Computed values

Task: estimate the GW (G0W0 from PBE) result for WMoS4 (Pm) (+1% biaxial strain in the (001) plane).
Answer: computed minimum direct band gap 2.082 eV
Experiment gives unstrained Mo0.5W0.5S2 (alloy, 2H, P63/mmc) a smallest direct gap of 1.94 eV (80 K, reflectance spectroscopy).

Q: What does GGA-PBE give for tetragonal spinel lithium zinc niobate?
A: The computed minimum direct band gap is 4.113 eV.

Q: What does MACE-MPA-0 (machine-learned potential) give for LuNbO$_4$ (lutetium niobate) (No. 4) (remark: without LO-TO splitting)?
A: The highest Γ-point phonon frequency is 733 cm^-1.

Task: estimate the SevenNet-l3i5 (machine-learned potential) result for FeCoNi2B2 (Fmm2) (+2.4% uniaxial strain along [010]).
Answer: elastic strain energy 4.566 meV/atom and uniaxial stress (+ tensile, − compressive) 6.724 GPa

Q: What does GGA-PBE give for rutile germania?
A: The softest optical mode frequency at q = 0 (negative if unstable) is 151.6 cm^-1.

Q: What does GGA-PBEsol give for Ba$_2$SrTi$_3$O$_9$ (No. 35) ((010)-plane biaxial strain: -3.6%)?
A: The cell parameter a is 5.377 Å, the b-axis lattice constant is 17.09 Å, the unit cell dimension c is 3.854 Å, the mass density is 6.096 g cm⁻³, the mean distance to the closest neighbouring atom is 2.092 Å and the shortest bond length from O to its first coordination sphere is 1.927 Å.

Q: What does GGA-PBE give for Mo$_3$Fe$_3$Ge$_2$ (No. 47) ([100] axis strained by -4.5%, remaining dimensions unchanged)?
A: The mean distance to the closest neighbouring atom is 2.564 Å, the shortest bond length from Mo to its first coordination sphere is 2.540 Å and the longest Mo–neighbour distance in the first coordination sphere is 2.925 Å.

Task: estimate the SCAN result for Ru$_2$PtNi (No. 156) (remark: doubtful: the k-mesh, or the interpolation on it, may be too coarse).
Answer: electronic DOS in a window of about ±0.2 eV centered on the Fermi energy 1.146 states/eV per atom